Computed values

formula; space group; case; method; remark; result; expt.
TaWAl6; P4/mmm; -; PBEsol; -; density of states within about 0.2 eV of the Fermi level 0.432 states/eV per atom; -
MnS; I-4m2; +2% biaxial strain in the (001) plane, other dimensions held; PBEsol; -; net moment 0.0 μB per atom; -
TiMo3N4; P-6m2; -; PBEsol; -; "lattice constant a 2.828 Å; lattice constant c 11.23 Å; density 8.359 g/cm³; mean distance to the nearest neighbour 2.131 Å; shortest distance from Mo to its first shell of neighbours 2.119 Å; longest distance from Mo to its first shell of neighbours 2.218 Å"; -
Hf2Ga6C; Fm-3m; -; PBE; doubtful: it includes the strain energy of another functional's geometry; energy of formation 0.2 eV per atom; -
In5P3As2; R3m; -; PET-OMat-S (machine-learned potential); -; "elastic constant C44 25.46 GPa; Poisson's ratio (Hill average) 0.269; Vickers hardness (empirical estimate) 4.384 GPa; longitudinal speed of sound in a polycrystal 4.334 km/s; transverse speed of sound in a polycrystal 2.435 km/s; elastic Debye temperature 266.6 K"; -
TlNaO; P4/nmm; -; PBEsol; -; calculated band gap 0.0 eV; -
rock-salt SnS; Fm-3m; -; PBE; -; volume 25 Å³ per atom; volume 24.39 Å³/atom (diffraction)
MgZn3O4; Pmm2; -1.5% biaxial strain parallel to (001); PBE; -; mean electron mass 0.20 electron masses; -